[DFT (LDA)] Ga3P2Sb (space group Imm2) (remark: doubtful: it includes the strain energy of another functional's geometry): formation energy = -0.27 eV per atom
[DFT (PBEsol)] Cu3SbTe4 (space group P-43m, No. 215): formation energy = 0.05 eV per atom
[PET-OMAD-S (machine-learned potential)] Nb2SiAs (space group P63/mmc, No. 194): formation energy = -0.51 eV per atom
[SevenNet-l3i5 (machine-learned potential)] Al2SnC2 (space group P-3m1, No. 164): formation energy = 0.38 eV per atom
[DFT (LDA)] NaNbO2 (space group P63/mmc): formation energy = -2.62 eV per atom
[PET-OMAD-S (machine-learned potential)] Al2RuLi (space group Fm-3m, No. 225): formation energy = -0.47 eV per atom
[DFT (LDA)] RbN3 (space group P4/mmm) (remark: doubtful: it includes the strain energy of another functional's geometry): formation energy = -0.36 eV per atom; vs experiment: RbN3 (I4/mcm): formation enthalpy = -0.4184 kJ/mol, or -0.001084 eV/atom (298 K, tabulated standard enthalpy of formation)
[PBE+D3(BJ)] B2NP (space group Amm2, No. 38): formation energy = -0.35 eV per atom
[MACE-MPA-0 (machine-learned potential)] Ti2RuAl (space group P4/mmm): formation energy = -0.52 eV per atom
[DFT (PBEsol)] Ru4GeSi3 (space group R3, No. 146): formation energy = -0.60 eV per atom
[DFT (PBE)] HfSiS4 (space group I41/amd, No. 141) (remark: doubtful: it includes the strain energy of another functional's geometry): formation energy = -1.01 eV per atom
[DFT (PBEsol)] Sc3HfN4 (space group Pm-3m, No. 221): formation energy = -2.14 eV per atom